First-principles data

tetragonal YZrS (P4/nmm, #129)
functional: r2SCAN
remark: metallic, and in good metals electrons carry most of the heat
K/μ: 1.79
longitudinal elastic wave velocity (vl): 5.46 km s⁻¹
transverse sound velocity: 3.09 km s⁻¹
average speed of sound: 3.44 km s⁻¹
characteristic Debye temperature Θ: 361 K
κL,min: 0.81 W/(m K)

PdCuAuGa (Pmmm)
functional: r2SCAN
remark: metallic, and in good metals electrons carry most of the heat
K/μ: 5.34
longitudinal elastic wave velocity (vl): 3.98 km s⁻¹
transverse sound velocity: 1.54 km s⁻¹
average speed of sound: 1.74 km s⁻¹
characteristic Debye temperature Θ: 213 K
κL,min: 0.66 W/(m K)

tetragonal BaPt2ZnGa (I-4m2, #119)
functional: r2SCAN
remark: metallic, and in good metals electrons carry most of the heat
K/μ: 3.85
longitudinal elastic wave velocity (vl): 3.39 km s⁻¹
transverse sound velocity: 1.49 km s⁻¹
average speed of sound: 1.68 km s⁻¹
characteristic Debye temperature Θ: 181 K
κL,min: 0.46 W/(m K)

triclinic C10H9N3OS (P-1, #2)
functional: r²SCAN+rVV10
K/μ: 2.43
longitudinal elastic wave velocity (vl): 3.51 km s⁻¹
transverse sound velocity: 1.81 km s⁻¹
average speed of sound: 2.03 km s⁻¹
characteristic Debye temperature Θ: 279 K
κL,min: 0.85 W/(m K)

hexagonal HfZr3 (P63/mmc, #194)
functional: r2SCAN
remark: metallic, and in good metals electrons carry most of the heat
K/μ: 2.12
longitudinal elastic wave velocity (vl): 4.47 km s⁻¹
transverse sound velocity: 2.40 km s⁻¹
average speed of sound: 2.68 km s⁻¹
characteristic Debye temperature Θ: 280 K
κL,min: 0.63 W/(m K)

As2SeS2 (P21/c)
functional: r²SCAN+rVV10
K/μ: 1.28
longitudinal elastic wave velocity (vl): 3.16 km s⁻¹
transverse sound velocity: 1.96 km s⁻¹
average speed of sound: 2.16 km s⁻¹
characteristic Debye temperature Θ: 222 K
κL,min: 0.47 W/(m K)

ErPtZn (Pnma)
functional: r2SCAN
remark: metallic, and in good metals electrons carry most of the heat
K/μ: 3.66
longitudinal elastic wave velocity (vl): 3.60 km s⁻¹
transverse sound velocity: 1.61 km s⁻¹
average speed of sound: 1.82 km s⁻¹
characteristic Debye temperature Θ: 203 K
κL,min: 0.54 W/(m K)

CaPd4P2 (Cmmm)
functional: r2SCAN
remark: metallic, and in good metals electrons carry most of the heat
K/μ: 2.86
longitudinal elastic wave velocity (vl): 5.01 km s⁻¹
transverse sound velocity: 2.45 km s⁻¹
average speed of sound: 2.75 km s⁻¹
characteristic Debye temperature Θ: 325 K
κL,min: 0.87 W/(m K)

tetragonal La4AgGa3 (P4/mmm, #123)
functional: r2SCAN
remark: metallic, and in good metals electrons carry most of the heat
K/μ: 2.41
longitudinal elastic wave velocity (vl): 3.57 km s⁻¹
transverse sound velocity: 1.85 km s⁻¹
average speed of sound: 2.07 km s⁻¹
characteristic Debye temperature Θ: 205 K
κL,min: 0.45 W/(m K)

CaAuSb (P63/mmc)
functional: r2SCAN
remark: metallic, and in good metals electrons carry most of the heat
K/μ: 2.13
longitudinal elastic wave velocity (vl): 3.51 km s⁻¹
transverse sound velocity: 1.89 km s⁻¹
average speed of sound: 2.11 km s⁻¹
characteristic Debye temperature Θ: 213 K
κL,min: 0.47 W/(m K)

cubic Sr3LaBi3 (P213, #198)
functional: r²SCAN+rVV10
K/μ: 1.60
longitudinal elastic wave velocity (vl): 3.19 km s⁻¹
transverse sound velocity: 1.87 km s⁻¹
average speed of sound: 2.07 km s⁻¹
characteristic Debye temperature Θ: 186 K
κL,min: 0.35 W/(m K)

monoclinic Zr4CoNiP2 (Pm, #6)
functional: r2SCAN
remark: metallic, and in good metals electrons carry most of the heat
K/μ: 1.73
longitudinal elastic wave velocity (vl): 6.37 km s⁻¹
transverse sound velocity: 3.64 km s⁻¹
average speed of sound: 4.05 km s⁻¹
characteristic Debye temperature Θ: 472 K
κL,min: 1.2 W/(m K)

parkerite-type Rh3Bi2Se2
functional: r2SCAN
remark: metallic, and in good metals electrons carry most of the heat
K/μ: 2.05
longitudinal elastic wave velocity (vl): 3.01 km s⁻¹
transverse sound velocity: 1.63 km s⁻¹
average speed of sound: 1.82 km s⁻¹
characteristic Debye temperature Θ: 196 K
κL,min: 0.46 W/(m K)
experiment: Debye temperature 194 K (polycrystal, calorimetric, relaxation calorimetry)

orthorhombic YAgHfS4 (Imma, #74)
functional: r2SCAN
K/μ: 2.65
longitudinal elastic wave velocity (vl): 4.47 km s⁻¹
transverse sound velocity: 2.24 km s⁻¹
average speed of sound: 2.51 km s⁻¹
characteristic Debye temperature Θ: 261 K
κL,min: 0.61 W/(m K)

tetragonal Mg3PdPt12 (P4/mmm, #123)
functional: r2SCAN
remark: metallic, and in good metals electrons carry most of the heat
K/μ: 2.56
longitudinal elastic wave velocity (vl): 4.37 km s⁻¹
transverse sound velocity: 2.22 km s⁻¹
average speed of sound: 2.49 km s⁻¹
characteristic Debye temperature Θ: 299 K
κL,min: 0.80 W/(m K)

ScNiRh2B (P4/mmm)
functional: r2SCAN
remark: metallic, and in good metals electrons carry most of the heat
K/μ: 2.19
longitudinal elastic wave velocity (vl): 6.32 km s⁻¹
transverse sound velocity: 3.37 km s⁻¹
average speed of sound: 3.76 km s⁻¹
characteristic Debye temperature Θ: 477 K
κL,min: 1.3 W/(m K)

cubic TbP (Fm-3m, #225)
functional: r2SCAN
remark: metallic, and in good metals electrons carry most of the heat
K/μ: 1.40
longitudinal elastic wave velocity (vl): 5.11 km s⁻¹
transverse sound velocity: 3.09 km s⁻¹
average speed of sound: 3.41 km s⁻¹
characteristic Debye temperature Θ: 357 K
κL,min: 0.77 W/(m K)

tetragonal Cu2MnSiSe4 (I-42m, #121)
functional: r2SCAN
K/μ: 2.67
longitudinal elastic wave velocity (vl): 4.50 km s⁻¹
transverse sound velocity: 2.25 km s⁻¹
average speed of sound: 2.52 km s⁻¹
characteristic Debye temperature Θ: 269 K
κL,min: 0.64 W/(m K)

cubic RuRhIn2 (Fm-3m, #225)
functional: r2SCAN
remark: metallic, and in good metals electrons carry most of the heat
K/μ: 2.05
longitudinal elastic wave velocity (vl): 5.18 km s⁻¹
transverse sound velocity: 2.81 km s⁻¹
average speed of sound: 3.14 km s⁻¹
characteristic Debye temperature Θ: 368 K
κL,min: 0.93 W/(m K)

triclinic Ca4P6O19 (P-1, #2)
functional: r2SCAN
K/μ: 2.14
longitudinal elastic wave velocity (vl): 6.20 km s⁻¹
transverse sound velocity: 3.33 km s⁻¹
average speed of sound: 3.72 km s⁻¹
characteristic Debye temperature Θ: 472 K
κL,min: 1.3 W/(m K)

monoclinic Co4Al13 (C2/m, #12)
functional: r2SCAN
K/μ: 1.83
longitudinal elastic wave velocity (vl): 7.40 km s⁻¹
transverse sound velocity: 4.16 km s⁻¹
average speed of sound: 4.63 km s⁻¹
characteristic Debye temperature Θ: 572 K
κL,min: 1.5 W/(m K)

Pd5CuZn6 (Cmmm)
functional: r2SCAN
remark: metallic, and in good metals electrons carry most of the heat
K/μ: 2.87
longitudinal elastic wave velocity (vl): 4.77 km s⁻¹
transverse sound velocity: 2.33 km s⁻¹
average speed of sound: 2.61 km s⁻¹
characteristic Debye temperature Θ: 325 K
κL,min: 0.91 W/(m K)

orthorhombic Dy2Ni2Al (Immm, #71)
functional: r2SCAN
remark: metallic, and in good metals electrons carry most of the heat
K/μ: 2.56
longitudinal elastic wave velocity (vl): 4.20 km s⁻¹
transverse sound velocity: 2.13 km s⁻¹
average speed of sound: 2.39 km s⁻¹
characteristic Debye temperature Θ: 269 K
κL,min: 0.68 W/(m K)

triclinic CuMn2CrO6 (P1, #1)
functional: r²SCAN+U
K/μ: 2.32
longitudinal elastic wave velocity (vl): 7.48 km s⁻¹
transverse sound velocity: 3.91 km s⁻¹
average speed of sound: 4.38 km s⁻¹
characteristic Debye temperature Θ: 608 K
κL,min: 1.9 W/(m K)

monoclinic Er10Ru10C19 (Cm, #8)
functional: r2SCAN
remark: metallic, and in good metals electrons carry most of the heat
K/μ: 1.84
longitudinal elastic wave velocity (vl): 5.94 km s⁻¹
transverse sound velocity: 3.33 km s⁻¹
average speed of sound: 3.71 km s⁻¹
characteristic Debye temperature Θ: 476 K
κL,min: 1.3 W/(m K)

orthorhombic Mo2O5 (Pmmn, #59)
functional: r²SCAN+U+rVV10
K/μ: 2.59
longitudinal elastic wave velocity (vl): 6.29 km s⁻¹
transverse sound velocity: 3.18 km s⁻¹
average speed of sound: 3.56 km s⁻¹
characteristic Debye temperature Θ: 445 K
κL,min: 1.2 W/(m K)

orthorhombic CrSbSe3 (Pnma, #62)
functional: r²SCAN+rVV10
K/μ: 1.64
longitudinal elastic wave velocity (vl): 3.60 km s⁻¹
transverse sound velocity: 2.09 km s⁻¹
average speed of sound: 2.32 km s⁻¹
characteristic Debye temperature Θ: 241 K
κL,min: 0.53 W/(m K)

monoclinic AsP (P21/m, #11)
functional: r²SCAN+rVV10
K/μ: 1.24
longitudinal elastic wave velocity (vl): 3.93 km s⁻¹
transverse sound velocity: 2.45 km s⁻¹
average speed of sound: 2.70 km s⁻¹
characteristic Debye temperature Θ: 280 K
κL,min: 0.60 W/(m K)

orthorhombic Zr4InN2 (Cmcm, #63)
functional: r2SCAN
remark: metallic, and in good metals electrons carry most of the heat
K/μ: 1.78
longitudinal elastic wave velocity (vl): 6.27 km s⁻¹
transverse sound velocity: 3.55 km s⁻¹
average speed of sound: 3.95 km s⁻¹
characteristic Debye temperature Θ: 461 K
κL,min: 1.1 W/(m K)

orthorhombic Ba3Ca4Ag4 (Immm, #71)
functional: r2SCAN
remark: metallic, and in good metals electrons carry most of the heat
K/μ: 2.87
longitudinal elastic wave velocity (vl): 2.81 km s⁻¹
transverse sound velocity: 1.37 km s⁻¹
average speed of sound: 1.54 km s⁻¹
characteristic Debye temperature Θ: 140 K
κL,min: 0.29 W/(m K)

tetragonal Nd2NiO4 (I4/mmm, #139)
functional: r²SCAN+U
K/μ: 2.05
longitudinal elastic wave velocity (vl): 6.09 km s⁻¹
transverse sound velocity: 3.31 km s⁻¹
average speed of sound: 3.69 km s⁻¹
characteristic Debye temperature Θ: 469 K
κL,min: 1.3 W/(m K)

tetragonal Ca2MgZn4Ga3 (P-4m2, #115)
functional: r2SCAN
remark: metallic, and in good metals electrons carry most of the heat
K/μ: 1.88
longitudinal elastic wave velocity (vl): 4.56 km s⁻¹
transverse sound velocity: 2.54 km s⁻¹
average speed of sound: 2.83 km s⁻¹
characteristic Debye temperature Θ: 313 K
κL,min: 0.74 W/(m K)